Computed values

| crystal | symmetry | system | functional | remark | result | expt. |
|---|---|---|---|---|---|---|
| ordered Cd0.2Hg0.8Se | I-4, tetragonal | biaxially strained by -4.5% in the (001) plane | N12 | - | E_strained − E_unstrained 16.73 meV atom⁻¹; mean biaxial stress (tension positive) -2.031 GPa | - |
| Cs2MnF5 | P4/mmm, tetragonal | biaxially strained by +0.5% in the (001) plane | HSE06 hybrid DFT | not the ground state | net spin moment 0.50 μB/atom | - |
| moncheite (platinum ditelluride) | - | (0001) plane strained biaxially by +2%, remaining dimensions unchanged | revTPSS | - | electronic density of states near the Fermi level (within about 0.2 eV) 0.420 states/eV per atom; average Fermi velocity 5.123 10⁵ m/s; E_strained − E_unstrained 12.04 meV atom⁻¹; mean biaxial stress (tension positive) 3.736 GPa | - |
| ZrZn2Sb | I-4m2, tetragonal | - | r2SCAN meta-GGA | - | atomic volume 18.6 Å^3/atom | - |
| H5NCl2 | Imm2, orthorhombic | - | PET-OMat-S+D3(BJ) (machine-learned potential) | - | formation energy -0.76 eV/atom | - |
| In6GaAsP2Sb4 | Cm | - | PET-MAD-S 1.6 (machine-learned potential) | - | formation energy -0.25 eV/atom | - |
| BeMg4Se3Te2 | Imm2 | - | r2SCAN meta-GGA | - | electron effective mass m* 0.24 mₑ | - |
| LaZrNbO6 | P-31c, trigonal | - | HSE06 hybrid DFT | - | stiffness matrix element C33 154.3 GPa; stiffness matrix element C44 55.51 GPa; isotropic Poisson ratio (VRH) 0.320; longitudinal sound velocity vl (polycrystalline) 6.401 km s⁻¹; transverse sound velocity vt of the polycrystalline aggregate 3.295 km s⁻¹; Debye characteristic temperature from elastic data 452.3 K | - |
| CuCNS | P63mc | -2.4% uniaxial strain along [1-100] | PET-OMat-S (machine-learned potential) | - | atomic volume 17.3 Å^3/atom | unstrained CuCNS (Pbca): volume = 16.53 Å³/atom (diffraction) |
| Zr3Fe2Au | P4/mmm | - | PET-OMat-S (machine-learned potential) | - | lowest optical phonon frequency at Γ (imaginary shown as negative) 47.17 cm-1 | - |
| Hg2PbTe3 | Cmc21, orthorhombic | - | r2SCAN meta-GGA | - | directionally averaged hole effective mass (harmonic mean) 0.552 mₑ | - |
| Rh4Ir2In2BC | I4/mmm | on the lattice of Rh4Ni2In2BC | WC | - | electronic density of states near the Fermi level (within about 0.2 eV) 0.479 states/eV per atom | - |